First-principles data

compound, symmetry, case, experiment, method, remark, result
Ni₃Pt₃FeMn, P4̄m2, "+3% biaxial strain in the (001) plane, other dimensions held", -, DFT-PBE, -, average nearest-neighbour interatomic distance 2.649 Å; minimum distance from Mn to its nearest neighbors 2.730 Å; distance from Mn to its farthest first-shell neighbor 2.786 Å
ordered Ta₀.₅Nb₀.₅Te₂, P3̄m1, -, -, PBE+D3(BJ), -, N(E) within ~0.4 eV of EF 0.576 states/eV per atom
GeSi4, R3m, "+2% biaxial strain in the (10-10) plane, other dimensions held", -, GFN1-xTB (tight binding), doubtful, me* 0.37 m0
Pb2SnGe, P-4m2, -2% uniaxial strain along [110], -, DFT-r2SCAN, -, "N(E) within ~0.2 eV of EF 0.170 states/eV per atom; ⟨vF⟩ 6.664 10⁵ m/s; energy difference ΔE with respect to the unstrained lattice 1.179 meV per atom; uniaxial stress (+ tensile, − compressive) -0.566 GPa"
GeSi9, Cm, "+2% uniaxial strain along [010], other dimensions held", -, DFT-PBEsol, -, average nearest-neighbour interatomic distance 2.365 Å; minimum distance from Ge to its nearest neighbors 2.406 Å; distance from Ge to its farthest first-shell neighbor 2.410 Å
ordered Ga₀.₈Al₀.₂P, Cm, -, -, HSE06@PBE, -, theoretical bandgap 2.3 eV
CoNiGeSi, Pm, +1% uniaxial strain along [001], -, DFT-PBE, -, cell volume per atom 13 Å³ per atom
Ga₂InSc₃N₆, P3m1, -, -, DFT-PBEsol, -, lowest Γ-point phonon frequency excluding acoustic modes (imaginary reported as negative) 74.14 cm^-1; mean clamped-ion dielectric constant 9.573; directionally averaged long-wavelength refractive index 3.094
TaWC2, C2/m, -, -, DFT-PBEsol, -, unit-cell parameter a 10.31 Å; b 3.104 Å; cell length c 5.411 Å; ρ_calc 15.16 g/cc; average nearest-neighbour interatomic distance 2.155 Å; β (conventional cell) 100.2 °
MoIrO₅, Amm2, +1.6% biaxial strain in the (001) plane, -, DFT-PBE, -, N(E) within ~0.2 eV of EF 0.285 states/eV per atom; energy difference ΔE with respect to the unstrained lattice 10.80 meV per atom; mean in-plane normal stress in the tension-positive convention 7.758 GPa
ordered Si₀.₅Ge₀.₅, Cm, at 3 GPa, -, HSEsol, -, theoretical lowest direct band-gap energy E_dir 0.917 eV
Al₄NiCo₂Mn, Cmmm, -, -, PW91, -, N(E) within ~0.4 eV of EF 0.546 states/eV per atom; spin polarisation of the electronic states near the Fermi level -24.64 %; maximum local spin moment 1.250 μ_B
Zn₃Au, Pm3̄m, on the lattice of AuCu3, -, LDA (VWN), doubtful, N(E) within ~0.2 eV of EF 0.224 states/eV per atom
MnP-type nickel monosilicide, Pnma, +1% uniaxial strain along [010], -, WC, -, N(E) within ~0.2 eV of EF 0.252 states/eV per atom
La2IrAuSi2, Imm2, -3% uniaxial strain along [100], -, DFT-PBEsol, -, unit-cell parameter a 4.100 Å; b 4.299 Å; cell length c 14.75 Å; ρ_calc 9.239 g/cc; average nearest-neighbour interatomic distance 2.665 Å; minimum distance from Au to its nearest neighbors 2.498 Å
ScAlO3 perovskite, Pnma, -1.2% biaxial strain in the (001) plane, -, DFT-PBE, -, lowest Γ-point phonon frequency excluding acoustic modes (imaginary reported as negative) 142.5 cm^-1; mean clamped-ion dielectric constant 4.442; directionally averaged long-wavelength refractive index 2.108
Cr₂OTeBr₂, Pmm2, -, -, DFT-PBE, -, N(E) within ~0.2 eV of EF 0.551 states/eV per atom; spin polarisation of the electronic states near the Fermi level 89.41 %; maximum local spin moment 3.349 μ_B
Pb₂RbPBr₂, P6̄m2, -1% biaxial strain in the (0001) plane, -, GW (G₀W₀@PBE), -, theoretical bandgap 0.7 eV
SnIn₃Au₂Pd₂, Amm2, -1.2% uniaxial strain along [001], -, DFT (LDA), doubtful, energy difference ΔE with respect to the unstrained lattice 0.542 meV per atom
CuSe (copper(II) selenide), F4̄3m, -, CuSe (P63/mmc): formation enthalpy = -39.5 kJ/mol (298 K), PBEsol+D3(BJ), doubtful: it includes the strain energy of another functional's geometry, formation enthalpy 0.0 eV atom⁻¹
Ge₂Sb₂S₅, Cm, -, -, DFT (LDA), -, formation enthalpy -0.4 eV atom⁻¹
AlGaN2, R3m, -, -, DFT-PBE, -, G_VRH 110.9 GPa; VRH-averaged elastic modulus E 276.6 GPa; elastic stiffness coefficient c11 366.2 GPa; elastic stiffness coefficient c12 107.9 GPa; elastic stiffness coefficient c13 74.70 GPa
VWTaP₃, Cm, -, -, PET-OMAD-S (machine-learned potential), -, G_VRH 123.7 GPa; VRH-averaged elastic modulus E 308.8 GPa; Poisson's ratio (Hill) 0.249; polycrystalline longitudinal elastic wave velocity vl 6.115 km/s; transverse acoustic velocity vT in polycrystalline form 3.537 km/s; Debye characteristic temperature from elastic data 482.2 K
Sn₂LaKO₆, P4/mmm, -, -, DFT-PBE, -, me* 0.19 m0
In₂BAlN₄, I4̄, -1% biaxial strain in the (001) plane, -, DFT-PBEsol, -, cell volume per atom 11 Å³ per atom
Na₂Te (sodium telluride), P6₃/mmc, -, Na2Te (Fm-3m): volume = 32.60 Å³/atom (diffraction), PBE+D4, -, cell volume per atom 27 Å³ per atom
Ti₂ZrPb₃O₉, Pm, -, -, DFT-r2SCAN, -, theoretical lowest direct band-gap energy E_dir 2.557 eV
Sn₆SSe₂Te₃, C2, on the lattice of Pb6SSe2Te3, -, LAK, -, theoretical lowest direct band-gap energy E_dir 0.366 eV
AgGdGe, P6̄2m, +0.8% biaxial strain in the (0001) plane, "unstrained AgGdGe (P-62m): a = 7.165, c = 4.234 Å (diffraction)", DFT-PBEsol, -, unit-cell parameter a 7.140 Å; cell length c 4.181 Å; ρ_calc 9.115 g/cc; average nearest-neighbour interatomic distance 2.811 Å; minimum distance from Ag to its nearest neighbors 2.728 Å; distance from Ag to its farthest first-shell neighbor 3.328 Å
Al₂ZnGeO₆, P6̄m2, at 3 GPa, -, DFT (LDA), -, cell volume per atom 10 Å³ per atom
SnSe₂ (tin diselenide), P6₂22, -, SnSe2 (P-3m1): volume = 25.74 Å³/atom (diffraction), MACE-MPA-0 (machine-learned potential), doubtful: it relaxed to a cell whose proportions differ from the given one's by over 8%, cell volume per atom 44 Å³ per atom
SnGe₆C, P3m1, +1% uniaxial strain along [0001], -, rev-vdW-DF2, -, theoretical bandgap 0.0 eV